Calculations on SnHf2SiO8 in #10 (on the lattice of SnGe2SiO8) with r2SCAN yield a theoretical smallest direct gap of 3.853 eV.

With PBEsol+DMFT, we obtain for Y3Co2Pd in #123 a largest lasting moment of a d shell in the paramagnet of 0.517 μB, a largest instantaneous moment of a d shell of 1.506 μB and a mass enhancement of the quasiparticles of 1.905.

With HSE06, we obtain for EuAgSeF in #129 (+1% uniaxial strain along [110]) (remark: doubtful) a theoretical band gap of 1.2 eV. Experiment gives unstrained EuAgSeF (P4/nmm) a band gap of 2.11 eV (powder, diffuse reflectance spectroscopy).

With PBEsol, we obtain for RbKCa2P2 in #99 an elastic constant C13 of 18.49 GPa, an elastic constant C33 of 42.00 GPa, an elastic constant C44 of 5.65 GPa, a Poisson's ratio (Hill average) of 0.307, a longitudinal speed of sound in a polycrystal of 4.151 km/s and a transverse speed of sound in a polycrystal of 2.192 km/s.

With HSE06+D3(BJ), we obtain for InSb3SeTe5 in R3m (on the lattice of BiSb3SeTe5) a theoretical band gap of 0.5 eV.

With r2SCAN, we obtain for MgCdSe2 in #8 a density of 4.443 g/cm³, a mean distance to the nearest neighbour of 2.593 Å, a lattice constant a of 15.74 Å, a lattice constant b of 4.282 Å, a lattice constant c of 7.393 Å and a β of the conventional cell of 117.9 °.

Calculations on Ti2AlSi in #123 with N12 yield a volume of 15 Å³/atom.

Calculations on RbBrF6 in R-3m with r2SCAN yield a static permittivity of 7.

With r2SCAN, we obtain for Ba2AuP in #225 (+0.75% biaxial strain in the (111) plane) a static permittivity of 33.

With r2SCAN, we obtain for BaAu2Te2 in #139 a hole mass (harmonic mean over directions) of 0.523 m_e.

Calculations on Ta2Nb2CN in #164 with HSE06 yield an elastic constant C33 of 490.6 GPa, an elastic constant C44 of 132.6 GPa, a Poisson's ratio (Hill average) of 0.278, a longitudinal speed of sound in a polycrystal of 6.272 km/s, a transverse speed of sound in a polycrystal of 3.477 km/s and an elastic Debye temperature of 483.3 K.

With PBEsol, we obtain for ScCu3 in #194 an energy of formation of -0.2 eV/atom.

With BLYP, we obtain for Sc2Co4BCSi2 in #38 a density of states within about 0.4 eV of the Fermi level of 0.562 states/eV per atom and an energy of mixing from ScCo2BSi and ScCo2CSi in the I4mm structure of -4.336 meV/atom.

Calculations on GaBP2 in #160 (+2% biaxial strain in the (0001) plane) with LDA yield an energy relative to the unstrained cell of 9.168 meV/atom and a mean in-plane stress, positive in tension of 4.617 GPa.

With r2SCAN, we obtain for Zn3NCl2I in #6 a density of 4.359 g/cm³, a mean distance to the nearest neighbour of 2.152 Å, a lattice constant a of 6.158 Å, a lattice constant b of 3.648 Å, a lattice constant c of 6.921 Å and a β of the conventional cell of 91.52 °.

With PBEsol, we obtain for orthorhombic BeSiN2 in Pna21 (remark: without LO-TO splitting) a top optical phonon of 929 cm-1.

With r2SCAN, we obtain for KAuS in #62 a static permittivity of 7.

With AM05, we obtain for NaTl2NbSe4 in #121 an energy of formation of -0.7 eV/atom.

Calculations on Ba2ZrPbO6 in #225 (+1% uniaxial strain along [111], other dimensions held) with PBEsol yield an energy relative to the unstrained cell of 1.090 meV/atom and a uniaxial stress, positive in tension of 2.300 GPa.

Calculations on Cd5S2Se2Te in #44 with AK13 (remark: doubtful) yield a hole mass (harmonic mean over directions) of 0.557 m_e.

Calculations on Zn3Pt6CoNi2 in C2/m with PBEsol yield a density of 15.94 g/cm³, a mean distance to the nearest neighbour of 2.615 Å, a lattice constant a of 7.794 Å, a lattice constant b of 7.065 Å, a lattice constant c of 6.158 Å and a β of the conventional cell of 108.6 °.

Calculations on Ca3PF3 in P21/m with r2SCAN yield a volume of 21 Å³/atom.

With r2SCAN, we obtain for AgZn2AlSO3 in #8 a mean electron mass of 0.24 m_e.

With HSE06, we obtain for loellingite FeAs2 (at 2 GPa) (remark: doubtful: the k-points may have missed a band edge, or a crossing of bands) a theoretical band gap of 1.3 eV. When FeAs2 (marcasite, Pnnm) at ambient pressure is measured, the band gap is 0.2 eV.

With r2SCAN, we obtain for MgCdZnS3 in R3m (+2% uniaxial strain along [11-20]) a theoretical band gap of 2.2 eV.

With r2SCAN, we obtain for ε-FeSi-type NiSi a density of states within about 0.2 eV of the Fermi level of 0.311 states/eV per atom.

Calculations on K4SeSO6 in #156 with r2SCAN yield an energy of formation of -1.7 eV/atom.

With vdW-DF-cx, we obtain for Pt3TeS2Se3 in #8 a density of states within about 0.2 eV of the Fermi level of 0.165 states/eV per atom.

With r2SCAN+SOC, we obtain for Sn2Ge7Si in #8 a volume of 25 Å³/atom.

With GAM, we obtain for LaTlO3 in #194 (on the lattice of LaInO3) a mean electronic relative permittivity of 5.128, a long-wavelength refractive index (mean over directions) of 2.264 and a birefringence (extraordinary less ordinary index) of -0.015.

With HSE06, we obtain for GeO2 in #62 a theoretical band gap of 4.9 eV. In the lab, GeO2 (rutile, P42/mnm) shows a band gap of 4.68 eV.

Calculations on CaReF6 in #148 (+2% biaxial strain in the (11-20) plane, other dimensions held) with PBEsol yield a lowest optical phonon at the zone centre (negative if imaginary) of 35.42 cm⁻¹.